Computed values

compound, space group, method, remark, result, expt.
uranium nitride, Fm-3m, rev-vdW-DF2, -, magnetic moment 0.63 μB/atom, -
CaFeSi2O6, C2/c, vdW-DF-cx, -, isotropic modulus of rigidity 62.4 GPa; isotropic Young's modulus 159 GPa; aggregate Poisson's ratio 0.278; stiffness matrix element C11 222 GPa; stiffness matrix element C12 72.9 GPa; stiffness matrix element C13 69.5 GPa, shear modulus 61 GPa (hedenbergite)
YLF, I4_1/a, r²SCAN, -, c 10.735 Å, "a = 5.167, c = 10.733 Å (scheelite)"
Zn2MoO7Se, P2_1, PBE+U, -, formation energy from the elements -1.67 eV atom⁻¹, -
orthorhombic germanium disulfide, Fdd2, HSE06, it relaxed far from the starting structure, unit cell dimension a 10.998 Å; unit-cell parameter b 22.782 Å; c 8.288 Å, "a = 11.66, b = 22.34, c = 6.86 Å (diffraction, on the paper's own axes)"
beta-magnesium silicide, -, B3LYP, -, calculated energy gap 1.27 eV, band gap 0.77 eV (cubic)
hexavanadium tridecaoxide, C2/m, HSE06+D3, -, mean atomic volume 11.2 Å³ per atom, volume 11.49 Å³/atom (diffraction)
CsGeB3O7, Pna2_1, vdW-DF-cx, -, calculated direct band gap 4.83 eV, band gap 5.76 eV